{"compound": "tetragonal AgAlTe₂", "space_group": "I4̄2d, No. 122", "measured": "volume 29.31 Å³/atom (diffraction)", "method": "DFT-r2SCAN", "volume per atom [Å3/atom]": 30.7}
{"compound": "tetragonal AgZr₂", "space_group": "I4/mmm, No. 139", "measured": "volume 21.08 Å³/atom (diffraction)", "method": "MACE-MPA-0 (machine-learned potential)", "volume per atom [Å3/atom]": 21.5}
{"compound": "stannite Cu₂ZnSiSe₄", "method": "DFT (LDA)", "volume per atom [Å3/atom]": 20.1}
{"compound": "monoclinic ordered Ge₀.₅Si₀.₅O₂", "space_group": "C2, No. 5", "system": "biaxially strained by -0.8% in the (001) plane", "method": "rigid-ion Morse (force field)", "volume per atom [Å3/atom]": 17.2}
{"compound": "HfWC2", "space_group": "Fd-3m", "method": "PET-OMAD-S (machine-learned potential)", "volume per atom [Å3/atom]": 11.1}
{"compound": "orthorhombic NaFe₃Ir₄O₁₂", "space_group": "Immm, No. 71", "method": "PBE+U", "volume per atom [Å3/atom]": 11.1}
{"compound": "hexagonal Be₃InPBi₂", "space_group": "P6̄m2, No. 187", "method": "MACE-MPA-0 (machine-learned potential)", "remark": "doubtful: it relaxed to a cell whose proportions differ from the given one's by over 8%", "volume per atom [Å3/atom]": 21.5}
{"compound": "monoclinic PtPdTe₄", "space_group": "P2₁/c, No. 14", "system": "under uniaxial strain of +1.2% in the [001] direction", "method": "DFT-r2SCAN", "volume per atom [Å3/atom]": 24.7}